MACE-MPA-0+D3(BJ) (machine-learned potential) run on Ca1 Si1 Sr1 (space group F-43m, cubic), neutral strontium-site vacancy, 24-atom cell, from the pure elements finished: formation enthalpy = 2.62 eV
DFT-PBEsol run on Sc2 Zn1 (space group I4/mmm, tetragonal) finished: lowest zone-center optical phonon frequency (negative if imaginary) = 161.5 1/cm
DFT (r2SCAN) run on C1 N4 Nb4 Ta1 (space group I4mm, tetragonal) (remark: doubtful: the average over energy may be far from the value at the Fermi level itself, and can even change the other way) finished: electronic DOS in a window of about ±0.4 eV centered on the Fermi energy = 0.372 states/eV per atom
DFT-PBEsol run on germanium monotelluride (GeTe), (100) film, about 12 Å thick, with Cd for the outermost Ge finished: work function φ = 4.68 eV
SevenNet-0+D3(BJ) (machine-learned potential) run on ZnSiO3 (space group Amm2) finished: average volume per atom = 13.0 Å3/atom [experiment: ZnSiO3 (C2/c): volume = 11.05 Å³/atom (diffraction)]
DFT-PBEsol run on Ir2Pt (space group I4/mmm), Ni substituting for Pt, 1 in 9 finished: electronic DOS in a window of about ±0.4 eV centered on the Fermi energy = 1.200 states/eV per atom, spin polarization P close to the Fermi level = -0.24 %, highest spin moment of any atom = 0.315 μB
PET-MAD-S 1.6 (machine-learned potential) run on Sc4HfTi3Ir6 (space group Cm) finished: transverse acoustic velocity v_T in polycrystalline form = 2.395 km/s, Debye characteristic temperature from elastic data = 304.6 K
DFT (r2SCAN) run on CaY3Pt8 (space group P3m1), Ir substituting for Pt (site 2 of 4), 1 in 24 finished: substitution energy E_sub = 0.67 eV
r2SCAN+D3(BJ) run on Al4 Ga4 N7 P1 (space group Cm, monoclinic), neutral nitrogen-site vacancy (site 2 of 7), 32-atom cell, from the pure elements finished: formation enthalpy = 4.49 eV
DFT-PBEsol run on Ga5 Sn1 Ti4 (space group P4/m, tetragonal), (110) surface, 17.9 Å film finished: surface energy per unit area = 2.06 J/m^2
DFT (r2SCAN) run on Ge2 Mn1 (space group I4/mcm, tetragonal) finished: ΔH_f = 0.07 eV per atom
r2SCAN+rVV10 run on At3 Cs1 K2 (space group P-3m1, trigonal), (10-10) surface, 4.5 Å film finished: theoretical smallest direct gap = 3.035 eV